{"formula": "SrCu3Ge2", "sg": "C2/m", "case": "(100) surface, 14.2 Å film", "xc": "r²SCAN", "surface energy [J m-2]": 1.06}
{"formula": "orthorhombic Sr4BiSbO", "sg": "Cmcm, #63", "xc": "MACE-MPA-0 (machine-learned potential)", "compression modulus [GPa]": 40}
{"formula": "monoclinic Ni3Zn2B", "sg": "C2/m, #12", "xc": "HISS", "density of states N(E) averaged over approximately E_F ± 0.4 eV [states/eV per atom]": 0.264}
{"formula": "RuNi2Cu", "sg": "R3m", "case": "(11-20) surface, 3.8 Å film", "xc": "HSE", "remark": "doubtful", "net spin moment [μB per atom]": 0.91}
{"formula": "monoclinic Cu3Ga8Ge4", "sg": "C2, #5", "xc": "GGA-PBEsol", "E_form [eV per atom]": 0.00}
{"formula": "alpha-MgCl2", "xc": "DFT-LDA", "remark": "doubtful: it relaxed to a cell whose proportions differ from the given one's by over 8%", "V/N [A^3/atom]": 20.9, "observed": "volume = 21.88 Å³/atom (diffraction)"}
{"formula": "orthorhombic ordered GaTe0.5Se0.5", "sg": "Pnma, #62", "xc": "r2SCAN+rVV10", "theoretical E_gap [eV]": 0.97, "observed": "GaTe0.5Se0.5 (alloy, monoclinic, C2/m): band gap = 1.8 eV (nanostructure, photoluminescence)"}
{"formula": "CrPd14Ga", "sg": "P4/mmm", "xc": "r²SCAN", "density of states N(E) averaged over approximately E_F ± 0.4 eV [states/eV per atom]": 1.181, "spin polarization near the Fermi level [%]": 21.76, "maximum local spin moment [μ_B]": 3.406}
{"formula": "TiNi3Ge2", "sg": "P63/mmc", "xc": "DFT-LDA", "density of states N(E) averaged over approximately E_F ± 0.4 eV [states/eV per atom]": 0.716}
{"formula": "tetragonal La2Sc2BiSb", "sg": "I4mm, #107", "xc": "r²SCAN", "unit cell dimension a [Å]": 4.574, "lattice constant c [Å]": 16.91, "theoretical density [g/cm3]": 6.554, "average nearest-neighbor distance [Å]": 3.166, "shortest interatomic distance d_min [Å]": 3.053}
{"formula": "monoclinic MoReS3Te", "sg": "Pm, #6", "case": "freestanding sheet, number of layers: 5", "xc": "HSE06+D3(BJ)", "theoretical E_gap [eV]": 0.00}
{"formula": "rhombohedral Cu2SnBr6", "sg": "R-3, #148", "case": "freestanding sheet, layer number N = 1", "xc": "HSE06+D3", "theoretical E_g^dir [eV]": 1.788}
{"formula": "rhombohedral InAl4P4As (11-20)", "sg": "R3m, #160", "case": "4.0 Å thick layer", "xc": "GGA-PBEsol", "surface energy [J m-2]": 0.71}
{"formula": "orthorhombic LiH2SeI", "sg": "Pmma, #51", "case": "Sb atom occupying a Se lattice site, 1-in-8 replacement", "xc": "DFT-LDA", "remark": "doubtful: it includes the strain energy of another functional's geometry", "substitution energy [eV]": 2.09}
{"formula": "NaCl-type ScS", "case": "Hf atom occupying a Sc lattice site, 1-in-16 replacement", "xc": "r2SCAN+SOC", "substitution energy [eV]": 1.67}
{"formula": "trigonal Y3Ni2AuIn3", "sg": "P31m, #157", "case": "neutral O in an interstitial position, 27-atom supercell, elemental reference states", "xc": "GGA-PBEsol", "defect formation energy [eV]": -4.12}
{"formula": "AgAlO2", "sg": "Pna21", "case": "In substituting for Ag, 1 in 8", "xc": "DFT-LDA", "remark": "doubtful: it includes the strain energy of another functional's geometry", "substitution energy [eV]": -0.91}
{"formula": "AlB2-type MoB2", "xc": "rSCAN", "density of states N(E) averaged over approximately E_F ± 0.4 eV [states/eV per atom]": 0.485}
{"formula": "tetragonal Ag2InSnTe4", "sg": "I-42m, #121", "case": "Al atom occupying a Sn lattice site, 1-in-4 replacement", "xc": "r2SCAN+rVV10", "density of states N(E) averaged over approximately E_F ± 0.4 eV [states/eV per atom]": 0.204}
{"formula": "trigonal Zr3RuRh2 (10-10)", "sg": "P-3m1, #164", "case": "8.0 Å thick layer", "xc": "rMS-RPBEl", "remark": "doubtful: it includes the strain energy of another functional's geometry", "surface energy [J m-2]": 1.77}
{"formula": "tetragonal K3NiO2", "sg": "P41212, #92", "xc": "mBEEF", "maximum local spin moment [μ_B]": 0.848}
{"formula": "YCuP", "case": "film, in (11-20) orientation,, roughly 8 angstroms thick, using the ordered phase's crystallographic axes", "xc": "TASK", "work function [eV]": 3.61}
{"formula": "In6AsSb5", "sg": "P4mm", "case": "neutral In vacancy (next to 2 In and 4 Sb), 24-atom cell", "xc": "GGA-PBEsol", "density of states N(E) averaged over approximately E_F ± 0.4 eV [states/eV per atom]": 0.412}
{"formula": "RhCu5", "sg": "Cmmm", "case": "(100) surface, 3.7 Å film", "xc": "HSE", "remark": "doubtful", "density of states N(E) averaged over approximately E_F ± 0.2 eV [states/eV per atom]": 0.324}